thallium indium tantalum sulfide (Tl2InTaS2) (space group R3m, no. 160) by r²SCAN+rVV10 => theoretical VBM–CBM gap 0.00 eV
Zn2SiAs3 (space group Imm2, no. 44) by r²SCAN, from the Fermi surface => directionally averaged Drude plasma energy 3.35 eV
CuCdO2 (space group P4/mmm) by r²SCAN+U => highest magnetic moment on any atom 0.58 Bohr magnetons, magnetisation μ_0M 0.00 T, energy gain of the FM state over the most stable alternative spin configuration -176 meV per magnetic atom
zirconium titanium iridium antimonide (ZrTiIr2Sb2) (space group P-4m2, no. 115), temperature: 300 by r²SCAN => phonon thermal conductivity along the c axis at 300 K from r2SCAN Boltzmann transport calculations 14.05 W/(m K)
lithium indate (LiInO2) (space group I4_1/amd, no. 141) by HSE06 => theoretical VBM–CBM gap 3.39 eV [lab value: band gap 4.0 eV (tetragonal, powder, UV-vis diffuse reflectance)]
lithium hafnium tantalum phosphide (LiHf2Ta3P6) (space group P6_3/mcm, no. 193) by r²SCAN => total magnetic moment per atom 0.00 μB/atom
CsRb4Li4Mg6H7F14 (space group Cmmm, no. 65) by HSE06 => theoretical VBM–CBM gap 6.33 eV
intermetallic Y4ScRu3 (space group P4/mmm, no. 123) by r²SCAN => bulk modulus B 78 GPa